compound  symmetry  functional  result  experiment
wurtzite cadmium telluride  -  GW (G₀W₀@PBE)  computed E_gap 1.3 eV  CdTe (P63mc): band gap = 1.47 eV (film, UV-Vis absorption)
cubic CrF₆RbTl₂  Fm3̄m  PBE+U  magnetization M 0.3 μ_B/atom  -
β-Hg  I4/mmm  rev-vdW-DF2  atomic volume 27 Å^3/atom  Hg (P21/c): volume = 45.13 Å³/atom (diffraction)
KLaSn2S6  P4/mmm  PW91  formation energy -0.9 eV per atom  -